{"formula": "InScO3", "sg": "R3m", "xc": "DFT-PBEsol", "static dielectric constant": 15.6}
{"formula": "HfTiS2Se2", "case": "sheet, +1% uniaxial strain along a shortest lattice vector", "xc": "DFT-PBE", "E_strained − E_unstrained [meV per atom]": 0.870, "uniaxial membrane stress (negative in compression) [N/m]": 0.727}
{"formula": "RuCoGeSi", "sg": "Pmn21", "xc": "SevenNet-0 (machine-learned potential)", "E_form [eV/atom]": -0.42}
{"formula": "FeCoSi4", "sg": "Fd-3m", "xc": "MACE-MPA-0 (machine-learned potential)", "E_form [eV/atom]": -0.39}
{"formula": "Zn4Ga2O7", "sg": "P6_3/mmc", "xc": "revTPSS", "CBM effective mass [mₑ]": 0.17}
{"formula": "Ga3P2As", "sg": "P3m1", "xc": "DFT-r2SCAN", "lowest q = 0 optical phonon frequency ν_opt (minus sign if imaginary) [cm-1]": 66.65, "average ε∞": 9.977}
{"formula": "WTiV2O8", "sg": "Pm", "xc": "RPBE", "remark": "doubtful: it includes the strain energy of another functional's geometry", "E_form [eV/atom]": -2.34}
{"formula": "K2ClBr", "sg": "R-3m", "case": "(0001) plane strained biaxially by -1.6%", "xc": "DFT-PBE", "atomic volume [Å³ per atom]": 34.3}
{"formula": "CoV2RuO6", "sg": "R3", "case": "+1% biaxial strain in the (0001) plane", "xc": "rSCAN", "computed E_gap [eV]": 0.00}
{"formula": "AlVS4", "sg": "Cmmm", "xc": "PBE+rVV10L", "computed E_gap [eV]": 0.00}
{"formula": "anti-NiAs-type niobium mononitride", "case": "starting from the NiAs-type structure", "xc": "DFT-PBEsol", "atomic volume [Å³ per atom]": 10.6, "experiment": "volume = 10.55 Å³/atom (diffraction)"}
{"formula": "Na2TaNbO6", "sg": "R3", "case": "+0.5% uniaxial strain parallel to [0001]", "xc": "DFT-PBEsol", "CBM effective mass [mₑ]": 0.71}
{"formula": "Cs2TaCl6", "sg": "Fm-3m", "xc": "DFT-PBE", "K0 [GPa]": 9}
{"formula": "FeCr2CSn", "sg": "P4/mmm", "xc": "DFT-PBE", "E_form [eV/atom]": 0.04}
{"formula": "rock-salt HfC", "sg": "Fm-3m", "case": "+2% uniaxial strain along [001], other dimensions held", "xc": "DFT-PBEsol", "lowest q = 0 optical phonon frequency ν_opt (minus sign if imaginary) [cm-1]": 401.5}
{"formula": "Na5ClBr4", "sg": "I4/mmm", "xc": "DFT-HSE06", "computed E_gap [eV]": 5.40}